Simulation summary

We ran HISS on CuAuNiSn2 (P3m1, No. 156) and found that its theoretical E_g is 0.00 eV.

We ran DFT-HSE06 on MgK2SnS4 (P-42m) (on the lattice of MgAg2SnS4) and found that its theoretical E_g is 2.90 eV.

When Cs2AgBiCl6 double perovskite (Fm-3m, No. 225) (-2.25% (001) biaxial strain) is calculated with vdW-DF-C09, the theoretical E_g is 1.51 eV. In the lab, unstrained Cs2AgBiCl6 (elpasolite (double perovskite), Fm-3m) shows a band gap of 2.77 eV (powder, indirect).

We ran DFT-PBEsol on Pb4Cu4TeSSe4 (P-1, No. 2) (-1.2% (100) biaxial strain) and found that its theoretical E_g is 0.00 eV.

We ran GW (G0W0@HSE06) on BaPbCl4 (P4/mmm) and found that its theoretical E_g is 5.33 eV.

When Ta4W2Mo3 (P-3m1, No. 164) is calculated with SOGGA, the theoretical E_g is 0.00 eV.

When Ti4Mo3 (R-3m, No. 166) is calculated with AM05, the theoretical E_g is 0.00 eV.

We ran evGW@r²SCAN on tetragonal CaTiO3 (+1.6% axial strain in the [100] direction) and found that its theoretical E_g is 4.90 eV. As measured, unstrained CaTiO3 (orthorhombic perovskite, Pnma) has a band gap of 3.5 eV.

When Sr2CuPd3P4 (P-4m2, No. 115) (+3% (001) biaxial strain) is calculated with vdW-DF-C09, the theoretical E_g is 0.00 eV.

When PuTl3 (Pm-3m) is calculated with DFT-HSE06, the theoretical E_g is 0.00 eV.

When Na3Mn2AsO6 (C2/m, No. 12) is calculated with DFT-PBEsol (remark: doubtful: the gap is so narrow that the bands may be crossed or inverted), the theoretical E_g is 0.06 eV.

We ran PBE0-1/3 on ErSeBr (Pmmn) (remark: not the ground state) and found that its theoretical E_g is 4.37 eV.

When NiB2O4 (C2/c, No. 15) (+−+− spin arrangement) is calculated with DFT-HSE06, the theoretical E_g is 5.25 eV.

When Ti3Sn (Cmcm) is calculated with DFT-HSE06, the theoretical E_g is 0.00 eV.

We ran rev-vdW-DF2 on FeNbGe2 (Pmmn, No. 59) (+−+− spin arrangement) and found that its theoretical E_g is 0.00 eV.

We ran PBEsol+SOC on LuNi4Ga2Al (R-3m, No. 166) and found that its theoretical E_g is 0.00 eV.